First-principles data

formula, symmetry, system, method, remark, calculated band gap [eV], lab value
trigonal Te, P3121, "(0001) surface, 5.9 Å film", DFT-PBEsol, -, 0.5, "bulk Te (hexagonal, P3121): band gap 0.34 eV"
ZnSiCS, R3m, "two-dimensional (2D) nanosheet, 2 monolayers", PBE+D3(BJ), -, 0.0, -
VTi₂HfO₈, Cm, -, B3LYP, -, 3.0, -
4H-SnS₂, -, "two-dimensional (2D) nanosheet, layer number N = 1", rSCAN, -, 1.9, "bulk SnS2 (4-layer polytype, P63mc): band gap 2.22 eV (optical absorption)"
Al₂ZnP₂I₂, Fmm2, -, DFT-HSE06, -, 1.4, -
CrTiCl₆, R3, -, DFT (LDA), -, 0.0, -
ordered Mg₀.₅Cd₀.₅S₀.₅Te₀.₅, P3m1, -, DFT (LDA), -, 0.4, -
In₂Te₅, I4/m, "(100) slab, 4.0 Å slab", DFT-PBEsol, -, 0.0, -
MnSb, P63/mmc, "(10-10) surface, 13.8 Å film", DFT-r2SCAN, -, 0.0, -
Zr₂Hg₂P₃Cl₃, C2/m, -, DFT (LDA), doubtful: the gap is so narrow that the bands may be crossed or inverted, 0.0, -
Tl₂O, R3̄m, -, PBE+D4, -, 0.3, -
γ-CuBr, F4̄3m, -, DFT-PBEsol, -, 0.3, band gap 3.07 eV (1.6 K)